Calculated properties

## CaNiSi3 [I4mm], (100) surface, 8.1 Å film
DFT-r2SCAN results
calculated bandgap: 0.00 eV

## Ti₂CoGa(110) surface [P4/mmm, #123], 3.9 Å film
PBEsol+DMFT results
calculated bandgap: 0.00 eV

## Al₂V₂O₇(001) surface [C2/c, #15], 4.8 Å film
HISS results
calculated bandgap: 4.37 eV

## ordered Ga₀.₂₅Al₀.₇₅P₀.₅As₀.₅(11-20) surface [P3m1, #156], 9.8 Å film
DFT-HSE06 results
calculated bandgap: 2.17 eV

## FeRhCoGa [F-43m, #216]
HISS results
calculated bandgap: 0.00 eV

## RuBC [Amm2, #38]
DFT-HSE06 results
calculated bandgap: 0.00 eV

## Mg₃Zn₂In(110) surface [P4/mmm, #123], 9.2 Å film
DFT-HSE06 results
calculated bandgap: 0.00 eV

## Mo2S3Te [C2/m]
HSE06+D3 results
calculated bandgap: 1.15 eV

## Ru₂AgNi₃ [Pm, #6]
HSEsol results
calculated bandgap: 0.00 eV

## AuGaS2 [R-3m], (11-20) surface, 7.2 Å film
optB88-vdW results
calculated bandgap: 1.86 eV

## YbPdZn(001) surface [Pnma, #62], 7.8 Å film
N12 results
remark: 4f levels left out
calculated bandgap: 0.00 eV

## AgSb₃(10-10) surface [R-3m, #166], 12.1 Å film
DFT-r2SCAN results
calculated bandgap: 0.00 eV

## K₂HSBr(010) surface [P2₁/m, #11], 7.2 Å film
DFT-HSE06 results
calculated bandgap: 3.93 eV

## FrLiMgTe₂(100) surface [I-4m2, #119], 6.9 Å film
DFT-HSE06 results
remark: doubtful: the cells may differ in a second way, such as a distortion that only some of them made, so their differences needn't come from the stated change
calculated bandgap: 1.96 eV

## ordered In₀.₂₅Al₀.₆₂₅Ga₀.₁₂₅P₀.₇₅Sb₀.₂₅ [Cm, #8]
vdW-DF2 results
calculated bandgap: 0.00 eV

## Ti₂Rh [I4/mmm, #139]
r2SCAN+D3(BJ)-ATM results
calculated bandgap: 0.00 eV
observed: Ti2Rh (phase not stated): band gap 0 eV (a metal, no gap)

## Au5Ag6Ga, (001) film, about 12 Å thick ({110} on the underlying tetragonal axes)
HSEsol results
calculated bandgap: 0.00 eV

## LiSrBi [P4/nmm]
HSE12 results
calculated bandgap: 1.36 eV

## HgHfTiAg [Cmm2, #35]
TM results
calculated bandgap: 0.00 eV

## SrMg₂Rh₂(100) surface [P4/mbm, #127], 11.6 Å film
DFT-r2SCAN results
calculated bandgap: 0.00 eV

## CsZnInP₂ [C2/m, #12]
r2SCAN+D3(BJ)-ATM results
calculated bandgap: 1.15 eV

## MoMn₂B₄(100) surface [Immm, #71], 6.0 Å film
PBEsol+DMFT results
calculated bandgap: 0.00 eV

## ScPoBr [Pmmn, #59]
HSEsol results
calculated bandgap: 0.75 eV

## Ta₂WN₃(11-20) surface [P-6m2, #187], 7.3 Å film
DFT-HSE06 results
calculated bandgap: 0.00 eV

## KICl2 [P63/mmc], (11-20) surface, 5.0 Å film
DFT-HSE06 results
calculated bandgap: 3.62 eV

## VCrRuGa [F-43m, #216]
OFR2 results
remark: doubtful
calculated bandgap: 0.00 eV

## BaNiCu₂(11-20) surface [R3m, #160], 8.3 Å film
DFT-HSE06 results
calculated bandgap: 0.00 eV

## platinum ditelluride [C2/m, #12], isolated sheet, 1 layer
r2SCAN+D3(BJ) results
calculated bandgap: 0.80 eV
observed: PtTe2 (1T monolayer, P-3m1): band gap 0.51 eV (monolayer, film, scanning tunneling spectroscopy)

## Sr₄Sb₂N, thin (100)-oriented layer, about 10 Å thick (on the ordered crystal's own axes), with Bi for the outermost Sb
HSEsol+SOC results
calculated bandgap: 0.00 eV

## HfSeH₂ [R3m, #160]
DFT-HSE06 results
calculated bandgap: 1.14 eV

## Ga2TeS [C2/m], sheet, 1 layer
r2SCAN+D3(BJ) results
calculated bandgap: 1.74 eV

## SrNi₄In₂(101) surface [I4/mcm, #140], 5.5 Å film
DFT-HSE06 results
calculated bandgap: 0.00 eV